Computed values

AM05 run on SnCd4STe2Se2 (space group C2/m), in the Pb4SnSTe2Se2 lattice finished: calculated energy band gap = 0.24 eV
OFR2 run on GdHgGa (space group P63/mmc) finished: density of states within about 0.2 eV of the Fermi energy = 0.478 states/eV per atom, spin polarisation near the Fermi level = -11.30 %, largest atomic spin magnetic moment = 6.785 μB
LDA (VWN) run on Sn (tin) (space group Pm-3m) finished: density of states within about 0.2 eV of the Fermi energy = 0.589 states/eV per atom
hybrid DFT (HSE06) run on BaMnO3 (barium manganite) (space group P-3m1) (remark: not the ground state; doubtful) finished: me* = 1.52 m_0
hybrid DFT (HSE06) run on Cu6GdLaCa (space group P63/mmc) (remark: doubtful: it includes the strain energy of another functional's geometry) finished: ΔEf = -0.13 eV atom⁻¹
hybrid DFT (HSE06) run on In2SnC (space group P63/mmc) finished: K0 = 77 GPa
BLYP+U run on NaZnF3 (sodium zinc fluoride) (space group R3c) finished: me* = 0.49 m_0
rev-vdW-DF2 run on Sn2TiS4Se2 (space group C2/m) finished: ΔEf = -0.70 eV atom⁻¹
GW (G₀W₀@r²SCAN) run on BaRbCl3 (space group R-3) finished: calculated energy band gap = 8.10 eV
HSE06+D3 run on C2H6Zn (space group P21/c), under an applied pressure of 2 GPa finished: cell parameter a = 6.699 Å, unit-cell edge length b = 7.079 Å, cell parameter along the c axis = 7.302 Å, ρ = 2.090 g/cm³, avg. NN distance rNN = 1.184 Å, d_min(H–first shell) = 1.088 Å
vdW-DF-cx run on MgHg3TeSe3 (space group Cm) finished: calculated energy band gap = 0.00 eV
DFT-PBEsol run on TaAs2PO10 (space group Fmmm), under an applied pressure of 8 GPa finished: V/N = 9.5 Å³ per atom
PET-OMAD-S (machine-learned potential) run on MgZnSnAl2 (space group I4mm) finished: V/N = 20.3 Å³ per atom
HSE03 run on Cu4KS3 (space group P4/mmm), (001)-plane biaxial strain: +1% finished: calculated energy band gap = 0.00 eV [lab value: unstrained Cu4KS3 (P4/mmm): band gap 0 eV (metallic, no gap)]
DFT-PBEsol run on ZnLaCa (space group I4mm) finished: elastic-constant Debye temperature TD = 229.7 K
DFT (r2SCAN) run on V3TiC3 (space group R3m), (0001)-plane biaxial strain: +3% finished: cell parameter a = 3.060 Å, cell parameter along the c axis = 27.46 Å, ρ = 5.297 g/cm³, avg. NN distance rNN = 2.055 Å, d_min(V–first shell) = 1.982 Å, maximum first-shell V–neighbour separation r_max = 2.184 Å
TPSS run on SnBa (space group P63/mmc) (remark: doubtful: it includes the strain energy of another functional's geometry) finished: ΔEf = -0.56 eV atom⁻¹
MACE-MPA-0 (machine-learned potential) run on Sn2MgCaO6 (space group Pmn21) (remark: without LO-TO splitting) finished: ω_max(Γ) = 702 cm⁻¹
TM run on GaCo2YCa (space group Imm2) finished: density of states within about 0.2 eV of the Fermi energy = 0.866 states/eV per atom
MGGAC run on Cu2KRbC4 (space group P-4m2), under an applied pressure of 2 GPa (remark: doubtful) finished: hole conductivity effective mass (directional harmonic mean) = 1.125 m_0
hybrid DFT (HSE06) run on SrHOCl (space group P3m1) finished: calculated lowest direct band-gap energy E_dir = 6.324 eV, structural energy difference relative to the C2/m form = 22.46 meV per atom
hybrid DFT (HSE06) run on In3VTi4 (space group I4/mmm), +2% uniaxial deformation along [100] finished: density of states within about 0.2 eV of the Fermi energy = 0.307 states/eV per atom, ΔE vs. the undeformed cell = 2.163 meV per atom, axial stress under uniaxial loading (tensile positive) = 2.032 GPa
DFT (r2SCAN) run on Pd2RhIr5Zr8 (space group Cm), in the Zr8Ir5RhCo2 lattice finished: density of states within about 0.4 eV of the Fermi energy = 0.639 states/eV per atom
DFT (r2SCAN) run on Ti3Sc2N4 (space group P-3m1), in the Sc2Zr3N4 lattice finished: avg. NN distance rNN = 2.225 Å, average distance from the Ti site to its first coordination shell = 2.201 Å
DFT (r2SCAN) run on Ni2Ir7 (space group P-31m), in the Co7Ni2 lattice finished: K0 = 959 GPa
hybrid DFT (HSE06) run on CaPO3 (space group R-3) (remark: doubtful: it includes the strain energy of another functional's geometry) finished: ΔEf = -2.08 eV atom⁻¹
DFT (r2SCAN) run on Cu5Ni (space group Cmmm), under an applied pressure of 5 GPa finished: elastic-constant Debye temperature TD = 405.0 K
SevenNet-l3i5 (machine-learned potential) run on Co4Ir2MoNb (space group Cmmm) finished: ΔEf = -0.17 eV atom⁻¹
DFT (LDA) run on AuMgCa2N (space group P4/mmm) finished: lowest q = 0 optical phonon frequency ν_opt (minus sign if imaginary) = 65.61 cm⁻¹
evGW0@PBEsol run on GeO2 (germanium dioxide) (space group C2/m) finished: calculated lowest direct band-gap energy E_dir = 4.750 eV [lab value: GeO2 (rutile, P42/mnm): band gap 4.68 eV]
SevenNet-l3i5 (machine-learned potential) run on SnSbSe2 (space group P21/m), (001)-plane biaxial strain: -0.5% finished: V/N = 28.7 Å³ per atom
DFT (r2SCAN) run on ZrTiS6 (space group P-1) finished: me* = 0.90 m_0